First-principles data

With PBEsol+D3(BJ), we obtain for a sheet of silver bromide (AgBr) an ionisation energy of 6.34 eV.
With GGA-PBEsol, we obtain for MoNb₂N₃ in P4/mmm a V/N of 10.3 Å³/atom.
Calculations on KLaSn2O6 in Pmm2 with GGA-PBE yield a volumetric mass density of 6.116 g/cc, an average nearest-neighbor distance of 2.206 Å, a lattice parameter a of 4.098 Å, a length of lattice vector b of 8.267 Å, a c of 4.099 Å and a mean distance between the tin site and the 6 closest atoms of 2.071 Å.
With PET-OMAD-S (machine-learned potential), we obtain for PbCdTe2 in P3m1 a lowest Γ-point phonon frequency excluding acoustic modes (imaginary reported as negative) of 10.86 cm-1.
Calculations on SiPCl in P1 (+1.6% uniaxial strain along [001]) with r2SCAN+D3(BJ) (remark: doubtful) yield an electron effective mass m* of 0.81 m₀.
With GGA-PBEsol, we obtain for Si₆Ge₅Sn in P3m1 a V/N of 22.2 Å³/atom.
Calculations on CrMnPSb in P3m1 with GGA-PBEsol yield an average DOS within approximately ±0.2 eV of the Fermi level of 0.844 states/eV per atom, a ⟨vF⟩ of 2.561 10⁵ m/s, a degree of spin polarisation around EF of 1.87 % and a maximum spin magnetic moment on a single atom of 2.354 μB.
With PET-OMAD-S (machine-learned potential), we obtain for Sc₂VN₃ in P3̄m1 (ε_[112̄0] = +1.2%, uniaxial) an elastic strain energy of 1.753 meV/atom and an axial stress under uniaxial loading (tensile positive) of 4.623 GPa.
Calculations on Mg₂CdZn₃Se₆ in P3m1 (+0.5% equibiaxial strain in (112̄0)) with WC yield an electron effective mass m* of 0.12 m₀.
Calculations on SnGe2 in I4/mmm with rSCAN yield an average DOS within approximately ±0.2 eV of the Fermi level of 0.485 states/eV per atom and a ⟨vF⟩ of 12.68 10⁵ m/s.
With PET-OMAD-S (machine-learned potential), we obtain for BaSrGa₁₀ in P6/mmm a compression modulus of 49 GPa.
Calculations on NbW₂Si₆ in Fmmm with DFT-LDA yield an average DOS within approximately ±0.2 eV of the Fermi level of 0.275 states/eV per atom.
Calculations on MgZnSn₂O₆ in R3 with SevenNet-0 (machine-learned potential) yield a shear modulus (VRH average) of 51.08 GPa, a polycrystalline Young's modulus (Hill) of 136.9 GPa, an elastic tensor component C11 of 254.9 GPa, an elastic tensor component C12 of 124.9 GPa, an elastic tensor component C13 of 89.04 GPa and an elastic tensor component C33 of 194.2 GPa.
With GGA-PBEsol, we obtain for TaVSe₅ in I4mm (P = 6 GPa) an average DOS within approximately ±0.2 eV of the Fermi level of 0.572 states/eV per atom.
With GGA-PBE, we obtain for Sc2TiFeO6 in Amm2 a net magnetization of 0.40 μ_B/atom.
Calculations on barium hydride fluoride (BaHF) in F4̄3m with SevenNet-l3i5 (machine-learned potential) yield a V/N of 20.2 Å³/atom.
With r²SCAN, we obtain for Ge₃As₄ in P31c a calculated smallest valence-to-conduction band gap at the same k-point of 0.305 eV.
With r²SCAN, we obtain for Co₅Ni₂SiGe₃ in P6̄m2 (P = 9 GPa) a net magnetization of 0.35 μ_B/atom.
With GGA-PBEsol, we obtain for NiAuSi₄ in P4/mmm (P = 4.5 GPa) a V/N of 14.9 Å³/atom.
Calculations on Fe2PtPd3Ni2 in Pmm2 with EAM (force field) yield a compression modulus of 166 GPa.
Calculations on a sheet of ZrPtS4 (-0.8% uniaxial strain along a shortest lattice vector) with GGA-PBE yield a transverse in-plane strain ε_trans of 0.159 %.
Calculations on L10 iron palladium with GGA-PBEsol yield an average DOS within approximately ±0.2 eV of the Fermi level of 0.636 states/eV per atom, a ⟨vF⟩ of 4.853 10⁵ m/s, a degree of spin polarisation around EF of -55.98 % and a maximum spin magnetic moment on a single atom of 2.867 μB. In the lab, FePd (P4/mmm) shows an ordered moment of 3.01 μB (for Fe, extrapolated from room temperature to 0 K, by neutron diffraction).
With MACE-MPA-0 (machine-learned potential), we obtain for MgCd₂HgTe₄ in Cm (uniaxial strain ∥ [001]: +2.4%, transverse dimensions constant) an elastic strain energy of 3.516 meV/atom and an axial stress under uniaxial loading (tensile positive) of 1.288 GPa.
With HSE, we obtain for Al₄PAs₃ in Amm2 (-0.8% equibiaxial strain in (001)) a calculated smallest valence-to-conduction band gap at the same k-point of 2.186 eV.
Calculations on Pb₆C₅Ge in P3m1 with rev-vdW-DF2 yield a formation energy of 1.33 eV/atom.
Calculations on PbHgAsBr in R3m (same cell size and shape as CdHgAsBr) with WC yield an average DOS within approximately ±0.2 eV of the Fermi level of 0.317 states/eV per atom and a ⟨vF⟩ of 3.113 10⁵ m/s.
Calculations on Mg₇ZnO₈ in P2/m (P = 4.5 GPa) with GGA-PBE yield an electron effective mass m* of 0.35 m₀.
Calculations on wurtzite boron nitride with non-SCC DFTB (tight binding) (remark: without LO-TO splitting) yield an ω_max(Γ) of 962 cm-1. In the lab, BN (hexagonal, P63/mmc) shows a highest zone-centre phonon of 1370 cm⁻¹ (Lorentz oscillator parameters from literature infrared data).
Calculations on Hf₃NbC₄ in Pm3̄m with GGA-PBE (remark: doubtful) yield a density of states at the Fermi level of 0.193 states/eV per atom.
Calculations on TiRu₃O₈ in C2/m (ε_[001] = -1%, uniaxial) with GGA-PBE yield an average DOS within approximately ±0.4 eV of the Fermi level of 0.719 states/eV per atom.
With SevenNet-0 (machine-learned potential), we obtain for In₃Ga₂AlSb₆ in C222 a V/N of 33.3 Å³/atom.
Calculations on GeSi₃ in R3m with HSE06@PBE yield a calculated smallest valence-to-conduction band gap at the same k-point of 1.667 eV.